DFT results

When Ca<sub>2</sub>TeI<sub>2</sub> (#166) is calculated with optB88-vdW, the volume is 37.3 Å^3/atom.
We ran LDA on InYOSe<sub>2</sub> (#129) and found that its volume is 20.2 Å^3/atom.
We ran rSCAN on AlRuW<sub>2</sub> (#65) and found that its volume is 14.8 Å^3/atom.
We ran LDA on vanadium(IV) selenide (#136) and found that its volume is 19.7 Å^3/atom.
When AgAu (#166) is calculated with BEEF-vdW, the volume is 18.5 Å^3/atom.
We ran r²SCAN on InCaCsBr<sub>2</sub>Cl<sub>4</sub> (#5) and found that its volume is 36.9 Å^3/atom.
When Cu3Au-type Pt<sub>3</sub>V is calculated with GGA-PBEsol, the volume is 14.5 Å^3/atom. As measured, Pt3V (Pm-3m) has a volume of 14.59 Å³/atom (diffraction).
We ran LDA on GaCuMg<sub>2</sub>Te<sub>4</sub> (#121) and found that its volume is 29.0 Å^3/atom.
We ran rVV10 on Ga<sub>2</sub>TeSe<sub>2</sub> (#8) and found that its volume is 28.0 Å^3/atom. Experimentally, Ga2TeSe2 (I41md) has a volume of 28.26 Å³/atom (diffraction).
When PbGeSe<sub>2</sub> (#129) is calculated with HSE, the volume is 26.8 Å^3/atom.
When Ga<sub>2</sub>InAlAs<sub>3</sub>Sb (#38) is calculated with LDA, the volume is 25.3 Å^3/atom.
When Sc<sub>3</sub>O<sub>4</sub>Br (#123) is calculated with rMS-RPBEl, the volume is 15.2 Å^3/atom.
We ran r2SCAN+SOC on Pb4S2SeTe (P4mm) (+1.5% uniaxial strain along [100]) and found that its volume is 30.1 Å^3/atom.
When strontium monoselenide (#160) is calculated with r²SCAN, the volume is 31.2 Å^3/atom. Experimentally, SrSe (Fm-3m) has a volume of 30.23 Å³/atom (diffraction).
We ran LDA on niobium disilicide (#63) and found that its volume is 14.7 Å^3/atom. Experiment gives NbSi2 (P6222) a volume of 14.60 Å³/atom (diffraction).
When K<sub>4</sub>RbCsTe<sub>2</sub>H<sub>2</sub> (#139) (uniaxial strain ∥ [110]: -3%) is calculated with r²SCAN, the volume is 32.9 Å^3/atom.
We ran MACE-MPA-0+D3(BJ) (machine-learned potential) on rhombohedral yttrium oxide chloride and found that its volume is 19.8 Å^3/atom. In experiments on YOCl (P4/nmm), the volume is 16.75 Å³/atom (diffraction).
When CaZn4O5 (I4/mmm) is calculated with rigid-ion Morse (force field), the volume is 10.3 Å^3/atom.
We ran PET-MAD-S 1.6 (machine-learned potential) on BiLaNa<sub>2</sub>Te<sub>4</sub> (#10) and found that its volume is 33.7 Å^3/atom.
When WC-type zirconium monosulfide (biaxial ε<sub>∥</sub> = -2%, (10-10) plane) is calculated with HISS, the volume is 17.1 Å^3/atom. Measurements on unstrained ZrS (P4/nmm) find a volume of 19.88 Å³/atom (diffraction).
We ran PET-OMAD-S (machine-learned potential) on In2GaP3 (I-4m2) and found that its volume is 23.6 Å^3/atom.
When In<sub>2</sub>CdSiO<sub>6</sub> (#148) is calculated with r²SCAN, the volume is 11.4 Å^3/atom.
When Sc<sub>2</sub>GeC (#160) is calculated with LDA, the volume is 15.8 Å^3/atom.
We ran r²SCAN on Pd5SbGe (P4/mmm) and found that its volume is 16.2 Å^3/atom.